Formula, Space group, System, experiment, Method, Remark, Ionization potential (IP) [eV]
2H-NbLiS2 (11-20) surface, -, 8.3 Å film, -, HSE06 hybrid DFT, -, 4.42
rock-salt KF (001) surface, -, 5.3 Å film, KF (Fm-3m): ionisation energy 10.44 eV (photoelectric threshold), HSE06 hybrid DFT, -, 7.48
theta-Al2O3 (100) surface, -, 22.9 Å film, -, HSE06@PBE, -, 8.15
monoclinic WZnO4, C2/c, "2D form, 3 layers", -, rVV10, -, 7.67
trigonal GaInPAs (11-20) surface, P3m1, 6.1 Å film, -, r2SCAN meta-GGA, -, 5.51
pyrite-type GeO2 (001) surface, -, 9.5 Å film, -, r2SCAN meta-GGA, -, 7.97
Sn2SeS3, -, "neutral antisite Sn on the Se sublattice in a sheet, 36-atom cell", -, GGA-PBE, doubtful, 5.56
bulk Janus 3R-MoSSe, -, "2D form, 2 layers", -, DFT-LDA, doubtful, 5.98
orthorhombic MgGeN2 (010) surface, Pna21, 16.6 Å film, -, GGA-PBEsol, -, 5.53
monoclinic TiHfO4 (100) surface, C2/m, 5.1 Å film, -, r2SCAN+rVV10, -, 6.26
trigonal AlInSb2 (11-20) surface, P3m1, 8.9 Å film, -, HSE06@PBE, -, 5.16
tetragonal PbFI, P4/nmm, "2D form, 1 layer", -, GGA-PBE, -, 6.40
monoclinic YCN (010) surface, C2/m, 9.3 Å film, -, r2SCAN meta-GGA, -, 2.89
ScYO3, C2/m, "(100) surface, 17.5 Å film", -, GGA-PBEsol, -, 5.98
monoclinic Mo2S3Se, P2/m, "2D form, 2 layers", -, HSE06@PBE, -, 5.82
monoclinic AlGaInN3 (010) surface, Cm, 4.9 Å film, -, GGA-PBEsol, -, 5.25
trigonal AlGa2AsSb2 (11-20) surface, P3m1, 8.5 Å film, -, r2SCAN meta-GGA, -, 5.00
rhombohedral BiI3, R-3, "2D form, 3 layers", "BiI3 (R-3): ionisation energy 6.3 eV (film, ultraviolet photoelectron spectroscopy)", r2SCAN+rVV10, -, 6.64
InGa4P5, R3m, "(11-20) surface, 7.8 Å film", -, GGA-PBEsol, -, 5.33
orthorhombic Ti2N2O (110) surface, Cmc21, 20.8 Å film, -, HSE06 hybrid DFT, "doubtful: the cells may differ in a second way, such as a distortion that only some of them made, so their differences needn't come from the stated change", 4.44
Cd2P3I, C2/c, "(001) surface, 7.4 Å film", -, GGA-PBEsol, "doubtful: a missing or small moment may come from starting with too little spin, or none", 4.79
orthorhombic SiGeO4 (010) surface, Cmmm, 9.3 Å film, -, GGA-PBEsol, -, 7.59
hexagonal Na3Sb, P63/mmc, "(0001) surface, 4.7 Å film", "Na3Sb (P63/mmc): ionisation energy 3.1 eV (film, effective photoemission threshold of photocathode)", GGA-PBEsol, -, 2.78
Bi2Sb2SeTe5, -, "neutral antisite Bi on the Sb sublattice in a sheet, 20-atom cell", -, GGA-PBE, -, 5.19
orthorhombic VTiO4 (010) surface, Cmmm, 6.6 Å film, -, GGA-PBE, -, 5.28
rhombohedral GeS, R3m, "2D form, 2 layers", "GeS (orthorhombic (GeS-type, Pnma)): ionisation energy 5.7 eV (photoemission)", PBE0@PBE, doubtful, 7.09
zinc-blende GaAs (110) surface, -, 6.1 Å film, "ionisation energy 5.4 eV (single crystal, (110) face, cleaved surface, photoelectric yield spectra)", HSE06@PBE, -, 5.38
trigonal In3NPAs (11-20) surface, P3m1, 8.0 Å film, -, GGA-PBEsol, -, 5.11
monoclinic GaIn3P2As2 (010) surface, Cm, 6.2 Å film, -, MS2, -, 5.24
wurtzite InAs, P63mc, "(11-20) surface, 8.6 Å film", InAs (F-43m): ionisation energy 5.3 eV (photoemission threshold), PBEsol+D3(BJ), -, 5.12
CuLaO2, -, "slab cut parallel to the (11-20) plane, about 8 Å thick, with In for the outermost La", -, HSEsol, -, 6.15
tetragonal RbK2Cl3 (110) surface, I4/mmm, 12.7 Å film, -, HSE06@PBE, -, 7.15